Calculated properties

compound; symmetry; case; measured; method; remark; result
orthorhombic SnSi2; Imm2; -; -; r2SCAN; -; average volume per atom 24.6 A^3/atom
InGaCdO4; R3m; -; -; r2SCAN; -; theoretical band-gap energy 1.23 eV
tetragonal HfZrGe2O8; I-4; -0.75% biaxial strain in the (001) plane; -; PBEsol; doubtful; directional harmonic mean hole mass ⟨1/m_h*⟩⁻¹ 1.397 m0
cubic Ba2ZrPbO6; Fm-3m; -; -; optB88-vdW; doubtful; directional harmonic mean hole mass ⟨1/m_h*⟩⁻¹ 1.290 m0
Bi2S3; -; sheet; -; LDA; -; theoretical band-gap energy 1.34 eV
monoclinic HfGe4SiN8; C2/m; -; -; rev-vdW-DF2; -; average volume per atom 10.6 A^3/atom
cubic Sr2GaSbO6; Fm-3m; -; Sr2GaSbO6 (B-site ordered tetragonal double perovskite, I4/m): band gap 3.83 eV (powder, 300 K, diffuse reflectance); PW91; -; theoretical band-gap energy 1.13 eV
trigonal InY3Al2N6; P3m1; -; -; SevenNet-0 (machine-learned potential); -; formation energy -1.06 eV per atom
monoclinic ordered PdGe0.375Si0.625; Cm; -; -; PET-OMat-S (machine-learned potential); -; formation energy -0.49 eV per atom
WC-type niobium nitride; -; +2.25% biaxial strain in the (0001) plane; -; LDA; without LO-TO splitting; highest phonon wavenumber at q = 0 (without LO–TO splitting) 537 cm-1
hexagonal InGa2N3; P6_3mc; -; -; GFN1-xTB (tight binding); -; average volume per atom 14.3 A^3/atom
orthorhombic Hf3SiO8; Pmm2; -; -; PBEsol; -; m_e* 0.52 m0